Calculated properties

| Crystal | Space group | System | Method | Remark | Result | experiment |
|---|---|---|---|---|---|---|
| delafossite LaCuO2 | R-3m | Cr substituting for Cu, 1 in 8 | mBEEF | - | net spin moment of the cell 5 μB | - |
| PtPd8Sn2 | Immm | (001) surface plane, 17.8 Å film | r2SCAN-L | - | work function 4.73 eV | - |
| AuSb | Fm-3m | (110) surface, 8.0 Å film | HSE12s | - | computed band gap 0.00 eV | - |
| Tl2HgGeTe4 | I-42m | - | r²SCAN | - | lattice constant a 8.554 Å; lattice constant c 7.187 Å; density 7.530 g/cm³; mean distance to the nearest neighbour 2.886 Å; shortest distance between two atoms 2.622 Å | a = 8.357 Å |
| K2NaCdF6 | I4/m | neutral interstitial hydrogen atom, 30-atom cell, from the pure elements | PBEsol | - | defect formation energy -3.39 eV | - |
| YSc6InN8 | C2/m | silicon substitutional on nitrogen (next to 4 Sc and 2 Y), 1 in 16 | HSE06 | - | computed widest gap near the Fermi level 0.453 eV | - |
| Ti2Al | Pnma | - | PBEsol | - | volume 16.2 Å³ per atom | - |
| AuSb2F12 | P-1 | neutral F vacancy (site 6 of 6), 30-atom cell | LDA | doubtful: the average over energy may be far from the value at the Fermi level itself, and can even change the other way | density of states within about 0.4 eV of the Fermi level 0.207 states/eV per atom | - |
| HfV2O7 | Pa-3 | carbon substitutional on oxygen (next to 2 V), 1 in 28 | r²SCAN | - | substitution energy 7.53 eV | - |
| Sr2TaN3 | C2/c | - | r²SCAN | - | energy of formation -1.36 eV per atom | - |
| Sr2Rh2GeSi | P4mm | neutral rhodium monovacancy, 24-atom cell, from the pure elements | r2SCAN+rVV10 | - | defect formation energy 2.66 eV | - |
| Ti3TaRu2 | P4/mmm | neutral Ta-on-Ru antisite, 24-atom cell | r²SCAN | - | mean outward shift of the defect site's first shell of neighbours 0.034 Å; largest shift of a host atom 0.063 Å | - |
| CaYPd6 | P4/mmm | neutral palladium monovacancy (next to 8 Pd and 4 Y), 32-atom cell, from the pure elements | HSE06 | doubtful: it includes the strain energy of another functional's geometry | defect formation energy 1.54 eV | - |
| Cu2P | Fm-3m | (111) surface plane, 12.5 Å film | TM | doubtful: it includes the strain energy of another functional's geometry | surface energy 0.91 J/m² | - |
| 2H-TaSe2 | P63/mmc | zirconium substitutional on tantalum, 7.14% Zr | rVV10 | doubtful: the cells may differ in a second way, such as a distortion that only some of them made, so their differences needn't come from the stated change | density of states within about 0.4 eV of the Fermi level 0.654 states/eV per atom | - |
| RbCrCl3 | P-1 | - | WC | not the ground state | largest spin moment on one atom 3.828 μB | - |
| La3GaO | P4/mmm | (110) surface plane, 10.7 Å film | r²SCAN | - | mean distance to the nearest neighbour 2.609 Å; distance between the film's outermost nuclei 8.532 Å; shortest distance between two atoms 2.401 Å | - |
| Fe2Pt4Ni5 | C2/m | neutral nickel monovacancy (next to 3 Fe, 5 Ni and 4 Pt), 33-atom cell | PBEsol | - | density of states within about 0.4 eV of the Fermi level 1.101 states/eV per atom; spin polarisation near the Fermi level -36.39 %; net spin moment of the cell 29.58 μB; largest spin moment on one atom 3.034 μB | - |
| Ga6N3PAs2 | P31m | - | PBEsol | - | density of states within about 0.4 eV of the Fermi level 0.117 states/eV per atom | - |
| Ag2HgGeSSe3 | Cm | - | PET-MAD-S 1.6+D3(BJ) (machine-learned potential) | - | bulk modulus 44 GPa | - |
| GaSn2Sb | I-42d | (110) surface, 6.7 Å film | HSE06 | doubtful | work function 4.53 eV | - |
| NbAs2 | C2/m | zirconium substitutional on niobium, 1 in 16 | r²SCAN | - | lattice constant a 9.388 Å; lattice constant b 3.418 Å; lattice constant c 7.875 Å; mean distance from the doped site to its 11 nearest neighbours 2.915 Å; change in volume per atom 0.616 % | - |
| Cd5S2SeTe2 | Cm | neutral selenium on the sulfur site (site 1 of 2), 30-atom cell, from the pure elements | r²SCAN | - | defect formation energy 0.08 eV | - |
| VSnO2 | R-3m | - | HSE03 | - | net moment 0.50 μB per atom | - |
| TiV2MoO10 | P4 | neutral interstitial copper atom, 28-atom cell, from the pure elements | HSE06 | doubtful: it includes the strain energy of another functional's geometry | defect formation energy 0.90 eV | - |
| Fe3O4 | Amm2 | beryllium substitutional on iron (site 1 of 2), 1 in 18 | vdW-DF2 | doubtful: it includes the strain energy of another functional's geometry | substitution energy -2.57 eV | - |
| TiZnBi | - | (001) film, about 14 Å thick ({001} on the underlying tetragonal axes), with Sn for the outermost Bi | HSE03+SOC | - | density of states within about 0.2 eV of the Fermi level 0.290 states/eV per atom | - |
| Zr3Ni4Si2 | P-62m | (10-10) surface plane, 21.8 Å film | vdW-DF3-opt1 | doubtful: it includes the strain energy of another functional's geometry | surface energy 2.42 J/m² | - |
| Ba2SrZn2Ga2 | R-3m | (11-20) surface plane, 11.2 Å film | HISS | - | computed band gap 0.00 eV | - |
| FePdNi6 | P-6m2 | Mn substituting for Ni (site 1 of 2), 1 in 18 | SevenNet-l3i5 (machine-learned potential) | - | substitution energy 0.03 eV | - |
| Ag4Al3 | R3 | - | SOGGA | - | density of states within about 0.4 eV of the Fermi level 0.298 states/eV per atom | - |
| Fe5GaAl2 | I4/mmm | neutral iron monovacancy (next to 8 Fe), 32-atom cell | PBEsol+DMFT | - | largest lasting moment of a d shell in the paramagnet 2.147 μB; largest instantaneous moment of a d shell 2.503 μB | - |